Computed values

1. tetragonal perovskite PTO: GW (G0W0 from LDA) calculated minimum direct energy gap 3.946 eV
2. NaCl-type calcium sulfide, +2% uniaxial strain along [001], other dimensions held: GW (G0W0 from PBE) calculated minimum direct energy gap 5.012 eV; vs observed: unstrained CaS (NaCl type, Fm-3m): smallest direct gap = 5.34 eV (single crystal, 2 K, direct gap at X point)
3. K2S [Fm-3m], at 2 GPa: GW (G0W0 from PBE) calculated minimum direct energy gap 4.722 eV
4. rock-salt BaS [Fm-3m], -1.5% biaxial strain in the (111) plane: GLLB-SC calculated minimum direct energy gap 4.520 eV; vs observed: unstrained BaS (NaCl type, Fm-3m): smallest direct gap = 3.94 eV (single crystal, 2 K, direct gap at X point)
5. cubic zinc sulphide, +1.6% biaxial strain in the (001) plane, other dimensions held: GW (G0W0 from PBE) calculated minimum direct energy gap 3.192 eV; vs observed: unstrained ZnS (sphalerite, F-43m): band gap = 3.6 eV
6. δ-HAlO2 [Pmn21]: GW (G0W0 from PBE) calculated minimum direct energy gap 8.832 eV
7. LuOF [R-3m]: LDA calculated minimum direct energy gap 4.977 eV
8. zinc blende beryllium selenide [F-43m], +1.2% uniaxial strain along [110]: B3LYP calculated minimum direct energy gap 5.971 eV; vs observed: unstrained BeSe (zincblende, F-43m): smallest direct gap = 5.5 eV (direct gap at zone centre)
9. vacancy-ordered double perovskite cesium tin(IV) chloride: GLLB-SC calculated minimum direct energy gap 5.081 eV; vs observed: band gap = 3.9 eV (vacancy-ordered double perovskite)
10. Sr2ZnN2 [I4/mmm], +2.25% biaxial strain in the (001) plane, other dimensions held: TASK calculated minimum direct energy gap 1.947 eV
11. ferroelectric lithium niobate [R3c]: HSE06@PBE calculated minimum direct energy gap 5.483 eV; vs observed: smallest direct gap = 4.12 eV (optical absorption)
12. BeZnS2 [P3m1], +2% uniaxial strain along [0001]: PBE0@PBE calculated minimum direct energy gap 4.992 eV
13. rock salt strontium telluride [Fm-3m], +1.2% biaxial strain in the (110) plane: GLLB-SC calculated minimum direct energy gap 3.973 eV; vs observed: unstrained SrTe (Fm-3m): smallest direct gap = 3.6 eV (optical spectroscopy)
14. β-cristobalite SiO2 [I-42d], +1% biaxial strain in the (001) plane: rSCAN calculated minimum direct energy gap 6.489 eV; vs observed: unstrained SiO2 (P42/mnm): optical gap = 8.75 eV (single crystal, 290 K, optical absorption threshold)
15. fluorite-type strontium chloride, -3% uniaxial strain along [111]: PBE calculated minimum direct energy gap 5.475 eV; vs observed: unstrained SrCl2 (Fm-3m): band gap = 7.5 eV
16. sodium azide (NaN3) [R-3m], +1.6% biaxial strain in the (0001) plane, other dimensions held: r2SCAN calculated minimum direct energy gap 4.906 eV